Formula	Symmetry	Theory	Result	experiment
K3N3Os	#63	r²SCAN+rVV10	ρ 3.92 g/cc; energy relative to competing phases -136 meV atom⁻¹; E_coh per atom 3.98 eV atom⁻¹	-
Li2ZnSiS4	I-4	r2SCAN	ρ 2.53 g/cc; energy relative to competing phases -24 meV atom⁻¹; E_coh per atom 3.81 eV atom⁻¹	-
As2Zn3	#224	HSE06	average volume per atom 20.5 Å³/atom	volume = 19.61 Å³/atom (diffraction)
NaLiSr2F6	Fm-3m	r2SCAN	ρ 4.32 g/cc; energy relative to competing phases 156 meV atom⁻¹; E_coh per atom 4.76 eV atom⁻¹	-